Calculated properties

ordered Cs₀.₅Li₀.₅Cl in P4/nmm, No. 129, (001)-oriented surface, 9.4 Å thick layer by PBEsol+D3 (remark: doubtful: it includes the strain energy of another functional's geometry) => specific surface energy 0.21 J m⁻²
ordered In₀.₅Ga₀.₃₇₅Al₀.₁₂₅Sb in Pm, No. 6, Hg-on-Ga substitution (HgGa) (site 1 of 3), on 1 of 6 sublattice sites by DFT (PBEsol) => energy of substitution 0.57 eV
stannite-type CZGSe, Re-on-Cu substitution (ReCu), on 1 of 8 sublattice sites by PBE0 => calculated widest band gap in the vicinity of the Fermi level 0.467 eV, calculated highest occupied to lowest unoccupied eigenvalue gap 0.000 eV; vs experimental value: undoped Cu2ZnGeSe4 (phase not stated): band gap 1.63 eV (direct)
ZrV2Ga4 in I4/mmm, Ta substituting for Zr, 1 in 4 by rev-vdW-DF2 (remark: doubtful: it includes the strain energy of another functional's geometry) => energy of substitution 1.62 eV
rock-salt ScSe in Fm-3m, Rh substituting for Sc, 1 in 16 by DFT (PBEsol) (remark: doubtful) => energy of substitution 1.71 eV
Ca₂YGa₆ in P6/mmm, No. 191, (101̄0)-oriented surface, 6.3 Å thick layer by WC (remark: doubtful: it includes the strain energy of another functional's geometry) => specific surface energy 1.03 J m⁻²
CaMgIn in P31m, neutral Ca-on-Mg antisite, 27-atom cell, from the pure elements by r²SCAN-L (remark: doubtful: it includes the strain energy of another functional's geometry) => E_f 0.10 eV
MoOICl₃ in P1, No. 1 by DFT-LDA => enthalpy of formation -1.51 eV per atom
Al₅N₄As in Cm, No. 8, neutral N-site vacancy (VN) (site 1 of 2), cell size N_atoms = 30 by HSE06 hybrid DFT => DOS near E_F (about ±0.4 eV) 0.070 states/eV per atom
Co₄PtNi₃ in Pmma, No. 51, neutral Co-site vacancy (VCo) (site 2 of 2), cell size N_atoms = 32 by HSE06 hybrid DFT => DOS near E_F (about ±0.4 eV) 0.304 states/eV per atom, spin polarization near the Fermi level -32.68 %, total magnetization of the cell 42.56 Bohr magnetons, largest atomic spin magnetic moment 2.301 Bohr magnetons
Ta15W in Pm-3m, V substituting for Ta (site 1 of 4), 1 in 30 by HSE06 hybrid DFT => DOS near E_F (about ±0.4 eV) 1.046 states/eV per atom
Sc₂Pd₂Ag in P4/mbm, No. 127, (100)-oriented surface, 7.3 Å thick layer by HISS => work function 3.24 eV
Sn3GeS4Se4, As substituting for S (site 3 of 4) in a sheet, 1 in 12 by r²SCAN+D3(BJ) => work function 6.28 eV
PtPdCu₂ in Fm3̄m, No. 225, (110)-oriented surface, 8.4 Å thick layer by r2SCAN meta-GGA => work function 5.22 eV
FeIr₄ZnGa₂ in P4/mmm, No. 123 by r²SCAN+rVV10 => DOS near E_F (about ±0.4 eV) 0.201 states/eV per atom, spin polarization near the Fermi level 13.62 %, largest atomic spin magnetic moment 3.442 Bohr magnetons
Be2SeTe in I-42d by rSCAN (remark: doubtful) => effective mass of electrons 0.34 mₑ
Fe₂Pt in Fd3̄m, No. 227, Ni-on-Pt substitution (NiPt), on 1 of 8 sublattice sites by r2SCAN meta-GGA => cell parameter a 6.756 Å, average nearest-neighbor distance at the 16-coordinate dopant site 2.808 Å, relative change in mean atomic volume -0.926 %
ScPdCuSn in F4̄3m, No. 216 by r2SCAN meta-GGA => volume 16.9 Å3/atom
TiNbCo₈Cu₂ in Cm, No. 8, Zn-on-Cu substitution (ZnCu) (next to 12 Co, 3 Cu and 1 Nb), on 1 of 6 sublattice sites by r²SCAN+rVV10 (remark: doubtful: it includes the strain energy of another functional's geometry) => energy of substitution -0.50 eV
6R-tantalum(IV) sulfide, Se-on-Ta substitution (SeTa) (site 2 of 2), on 1 of 8 sublattice sites by TM (remark: doubtful: it includes the strain energy of another functional's geometry) => energy of substitution 4.64 eV
FeNi₂W in P4/mmm, No. 123, Mn-on-Fe substitution (MnFe), doped with 25% manganese by DFT (PBEsol) => DOS near E_F (about ±0.4 eV) 0.820 states/eV per atom
Nb3WSeTe7 in Cm, Sb substituting for Se, 1 in 4 by HSE06 hybrid DFT (remark: doubtful: it includes the strain energy of another functional's geometry) => energy of substitution 1.28 eV
NbNi₂Si₂ in I4/mmm, No. 139, (100)-oriented surface, 7.2 Å thick layer by r2SCAN meta-GGA => ⟨d_NN⟩ 2.300 Å, slab thickness between the outermost nuclei 5.782 Å, minimum atomic pair distance r_min 2.206 Å
Sr₂CaPt₇Al₂ in C2/m, No. 12, Ge-on-Al substitution (GeAl), on 1 of 6 sublattice sites by MACE-MPA-0 (machine-learned potential) => energy of substitution 0.92 eV
BaRh₂Ge₂ in I4/mmm, No. 139, (101)-oriented surface, 3.9 Å thick layer by HSE06 hybrid DFT (remark: doubtful) => DOS near E_F (about ±0.2 eV) 0.503 states/eV per atom
Rb₂HgGeSe₄ in I4̄2m, No. 121 by PET-OMat-S (machine-learned potential) => B_0 17 GPa
Rh₂Si in Pnma, No. 62 by r2SCAN meta-GGA => cell parameter a 5.454 Å, cell parameter along the b axis 3.922 Å, c-axis lattice parameter 7.367 Å, D_calc 9.858 g/cm3, ⟨d_NN⟩ 2.418 Å, minimum atomic pair distance r_min 2.390 Å; vs experimental value: a = 5.41, b = 3.93, c = 7.38 Å (X-ray diffraction, on the paper's own axes), density 9.9 g/cm³ (α-Co2Si type)
MgSnBi₂ in I4̄2d, No. 122, (110)-oriented surface, 7.1 Å thick layer by HSEsol => EA 4.31 eV
Au₂In in Cmc2₁, No. 36, Cd-on-In substitution (CdIn), on 1 of 12 sublattice sites by DFT-LDA => DOS near E_F (about ±0.4 eV) 0.298 states/eV per atom
MgS₂ in Pa3̄, No. 205, (001)-oriented surface, 15.2 Å thick layer by DFT-LDA => ionisation energy 5.72 eV
Mg6Si2N in Fm-3m, (111) surface, 9.8 Å film by BEEF-vdW => specific surface energy 0.82 J m⁻²
RhZn, (110) film, thickness ≈ 10 Å by DFT (PBEsol) => DOS near E_F (about ±0.2 eV) 0.936 states/eV per atom